DFT results

RbK₂TlBr₄ in #10; r2SCAN+rVV10; atomic volume 36.5 Å3/atom
Sr₂AgGe₂ in #12; DFT-r2SCAN; atomic volume 26.7 Å3/atom
Mg₃ZrNi₄ in #123; DFT-r2SCAN; atomic volume 14.7 Å3/atom
Ca₂NbN₃ in #36; DFT-r2SCAN; atomic volume 16.1 Å3/atom
PdCu₃Zn₆ in #11; DFT-r2SCAN; atomic volume 13.1 Å3/atom
Cs2VBr2Cl4 in I4/mmm; r2SCAN+U+rVV10; atomic volume 30.2 Å3/atom
La6As3PSe2 in C2/m; r2SCAN+rVV10; atomic volume 28.7 Å3/atom
CeAu2In4 in Pnma; DFT-r2SCAN; atomic volume 23.2 Å3/atom; vs observed: volume = 22.78 Å³/atom (293 K, diffraction)
AgGaAl₂ in #15; DFT-r2SCAN; atomic volume 16.6 Å3/atom
Rb2HfS4 in Pbca; r2SCAN+rVV10; atomic volume 27.3 Å3/atom
Ag₅Al₇ in #38; DFT-r2SCAN; atomic volume 16.4 Å3/atom
Na₂PdNpO₆ in #148; DFT-r2SCAN; atomic volume 12.2 Å3/atom
BaPtSi₃ in #107; DFT-r2SCAN; atomic volume 19.7 Å3/atom
RbTl₂F₃ in #26; r2SCAN+rVV10; atomic volume 20.8 Å3/atom
FeZn6 in Fm-3m; DFT-r2SCAN; atomic volume 14.5 Å3/atom
Mg2NbN3 in Cmc21; DFT-r2SCAN; atomic volume 13.2 Å3/atom
C4H4MnN8O2 in P21/c; r2SCAN+rVV10; atomic volume 10.4 Å3/atom; vs observed: volume = 10.94 Å³/atom (293 K, diffraction)
Mn₂P in #129; DFT-r2SCAN; atomic volume 12.7 Å3/atom; vs observed: Mn2P (P-62m): volume = 12.26 Å³/atom (diffraction)
C₈H₁₅F₆N₂P in #11; r2SCAN+rVV10; atomic volume 8.9 Å3/atom
ScIr2Si2 in P4/nmm; DFT-r2SCAN; atomic volume 15.8 Å3/atom
NaInThCl6 in P-31c; r2SCAN+rVV10; atomic volume 31.7 Å3/atom
LiHgGaCl₄ in #12; r2SCAN+rVV10; atomic volume 26.8 Å3/atom
LaH₂Br in #166; r2SCAN+rVV10; atomic volume 18.6 Å3/atom
CaLa₄N₄ in #87; DFT-r2SCAN; atomic volume 20.3 Å3/atom
Tl₂HgSnI₄ in #12; r2SCAN+rVV10; atomic volume 37.7 Å3/atom
Ta2PtS7 in C2/m; r2SCAN+rVV10; atomic volume 19.7 Å3/atom
Ag₂CdSnBr₆ in #146; r2SCAN+rVV10; atomic volume 28.8 Å3/atom
La3NiAg in C2/m; DFT-r2SCAN; atomic volume 28.6 Å3/atom
La₅Co₂Ga in #140; DFT-r2SCAN; atomic volume 26.8 Å3/atom
Au₂Sn₃ in #194; DFT-r2SCAN; atomic volume 24.3 Å3/atom
Ca₂Zn₃In in #69; DFT-r2SCAN; atomic volume 22.7 Å3/atom
Mg₂Co₁₂P₇ in #174; DFT-r2SCAN; atomic volume 11.2 Å3/atom; vs observed: volume = 11.74 Å³/atom (diffraction)